At the PBE level, orthorhombic LiNi4Ga [Amm2, #38] shows a density of 7.59 g/cm³, an energy above competing phases of 44 meV/atom, a cohesive energy of 4.05 eV/atom and a states at Fermi level of 0.94 per eV per atom.

According to r2SCAN+rVV10, orthorhombic CsSrBi [Pnma, #62] has a density of 5.25 g/cm³, an energy above competing phases of -44 meV/atom and a cohesive energy of 2.66 eV/atom.

At the PBE level, YbGa2 [P63/mmc] shows a shear modulus of 44.1 GPa and a Young's modulus of 105 GPa.

At the r2SCAN+rVV10 level, hexagonal silver thioantimonite [P63, #173] shows a volume of 23.5 Å³ per atom. Measurements on Ag3SbS3 (R3c) find a volume of 21.94 Å³/atom (diffraction).